* simple cubic Sb: PET-MAD-S 1.6 (machine-learned potential) Voigt–Reuss–Hill shear modulus 25.73 GPa, Young's modulus (Voigt–Reuss–Hill average) 66.38 GPa, elastic constant C11 127.6 GPa, elastic constant C12 15.17 GPa, elastic constant C44 14.31 GPa [measured: Sb (rhombohedral, R-3m): Young's modulus 78 GPa; Sb (trigonal, R-3m): shear modulus 20 GPa]
* AlGaInP₃ (Imm2, orthorhombic): GFN1-xTB (tight binding) Voigt–Reuss–Hill shear modulus 33.67 GPa, Young's modulus (Voigt–Reuss–Hill average) 87.37 GPa
* Si: modified Tersoff (force field) Voigt–Reuss–Hill shear modulus 65.03 GPa, Young's modulus (Voigt–Reuss–Hill average) 160.1 GPa, elastic constant C11 166.3 GPa, elastic constant C12 65.36 GPa, elastic constant C44 77.05 GPa, Poisson's ratio (Hill) 0.231 [measured: shear modulus 63.7 GPa (300 K, sqrt(C44(C11-C12)/2) from single-crystal constants), Young's modulus 169 GPa (along cantilever length), C11 165.7 GPa (single crystal, 293 K, ultrasonic), C12 64 GPa (cubic, single crystal, 298 K, adiabatic), C44 79.6 GPa (single crystal, 298 K, adiabatic), Poisson's ratio 0.27 (298 K)]
* B₄NPAs₂ (R3m, rhombohedral): GFN1-xTB (tight binding) Voigt–Reuss–Hill shear modulus 100.9 GPa, Young's modulus (Voigt–Reuss–Hill average) 256.4 GPa, elastic constant C11 296.9 GPa, elastic constant C12 162.3 GPa, elastic constant C13 81.85 GPa, elastic constant C33 436.4 GPa
* 4H-ZnS, input structure in space group P63mc: Stillinger-Weber (force field) Voigt–Reuss–Hill shear modulus 22.28 GPa, Young's modulus (Voigt–Reuss–Hill average) 61.14 GPa, ΔE (vs. R3m phase) 0.00 meV/atom [measured: ZnS (phase not stated): Young's modulus 75 GPa (CVD material); ZnS (β, F-43m): shear modulus 31.8 GPa (polycrystal)]
* ordered Ta₃Sn₀.₅Ge₀.₅ (Pm3̄, cubic): PET-OMat-S (machine-learned potential) Voigt–Reuss–Hill shear modulus 50.28 GPa, Young's modulus (Voigt–Reuss–Hill average) 138.1 GPa, elastic constant C11 258.2 GPa, elastic constant C12 143.4 GPa, elastic constant C44 46.03 GPa
* Au₃PS₃ (R3c, rhombohedral): PET-OMat-S (machine-learned potential) Voigt–Reuss–Hill shear modulus 7.57 GPa, Young's modulus (Voigt–Reuss–Hill average) 20.99 GPa, elastic constant C11 41.35 GPa, elastic constant C12 29.88 GPa, elastic constant C13 24.90 GPa, elastic constant C33 37.07 GPa
* CdTe: PBEsol Voigt–Reuss–Hill shear modulus 14.16 GPa, Young's modulus (Voigt–Reuss–Hill average) 38.12 GPa, elastic constant C11 52.73 GPa, elastic constant C12 35.59 GPa, elastic constant C44 19.82 GPa [measured: shear modulus 14.2 GPa, Young's modulus 36.5 GPa (polycrystal, 298 K, hot-pressed Irtran), C11 53.6 GPa (300 K), C12 37.4 GPa (single crystal, 300 K), C44 20.18 GPa (single crystal, 300 K)]
* beta-Si₃N₄, input structure in space group P63/m: GFN1-xTB (tight binding) Voigt–Reuss–Hill shear modulus 84.81 GPa, Young's modulus (Voigt–Reuss–Hill average) 222.7 GPa, elastic constant C11 320.0 GPa, elastic constant C12 159.0 GPa, elastic constant C13 113.2 GPa [measured: shear modulus 123 GPa (β), Young's modulus 314 GPa (ceramic, hot-pressed, 97% Si3N4 with additives), C11 433 GPa (β, single crystal), C12 195 GPa (single crystal, Brillouin scattering), C13 120 GPa (β, whiskers)]
* PbReO3 (P63mc): MACE-MPA-0 (machine-learned potential) (remark: doubtful: it relaxed to a cell whose proportions differ from the given one's by over 8%) Voigt–Reuss–Hill shear modulus 16.68 GPa, Young's modulus (Voigt–Reuss–Hill average) 45.21 GPa, elastic constant C11 53.51 GPa, elastic constant C12 30.12 GPa, elastic constant C13 42.34 GPa, elastic constant C33 222.0 GPa
* NbP (P-6m2): MACE-MPA-0 (machine-learned potential) Voigt–Reuss–Hill shear modulus 115.6 GPa, Young's modulus (Voigt–Reuss–Hill average) 290.6 GPa, elastic constant C11 304.1 GPa, elastic constant C12 125.9 GPa, elastic constant C13 134.4 GPa, elastic constant C33 419.0 GPa
* Al₆VY (Cmcm, orthorhombic), ordered, space group Amm2, 100% unlike pairs: PET-OMAD-S (machine-learned potential) Voigt–Reuss–Hill shear modulus 62.00 GPa, Young's modulus (Voigt–Reuss–Hill average) 151.2 GPa, highest Γ-point phonon frequency of the simulation cell 369.4 cm⁻¹, ΔE relative to the I4mm configuration 68.34 meV/atom, Poisson's ratio (Hill) 0.220, polycrystalline longitudinal sound velocity 6.776 km/s